Calculated properties

Calculations on LaY(BF4)6 (R-3) with r²SCAN yield an atomic volume of 14.7 Å3/atom.
Calculations on Th₂S₃ (No. 62) with r²SCAN yield an atomic volume of 23.5 Å3/atom. Measurements on it find a volume of 23.61 Å³/atom (diffraction).